DFT results

compound, symmetry, system, method, remark, result, experiment
GaCl, Cmcm, under uniaxial strain of -0.8% in the [001] direction, B1WC, -, calculated direct band gap 1.371 eV, -
CdAu2GeSeSTe2, Cm, -, HSEsol, -, calculated E_g 0.55 eV, -
tetragonal Fe2B, I4/mcm, at 16 gigapascals, GGA-PBEsol, -, mean atomic volume 8.1 Å3/atom, Fe2B (I4/mcm) at ambient pressure: volume = 9.24 Å³/atom (diffraction)
Ti3Ag, P4/mmm, -, GGA-PBEsol, without LO-TO splitting, maximum zone-center phonon frequency (no LO-TO splitting) 279 cm⁻¹, -
chalcopyrite GaCuTe2, -, under uniaxial strain of +1.5% in the [001] direction, optB88-vdW, -, strain energy 1.355 meV per atom; applied uniaxial stress (σ > 0 for tension) 0.622 GPa, -
PdPtZr2, Cmmm, -, PET-MAD-S 1.6 (machine-learned potential), -, formation energy per atom -0.83 eV/atom, -
CsRb2MgI5, Immm, -, TASK, -, m_e* 0.76 m₀, -
TiSnGe2O8, Imm2, -, optB88-vdW, doubtful: it includes the strain energy of another functional's geometry, formation energy per atom -2.19 eV/atom, -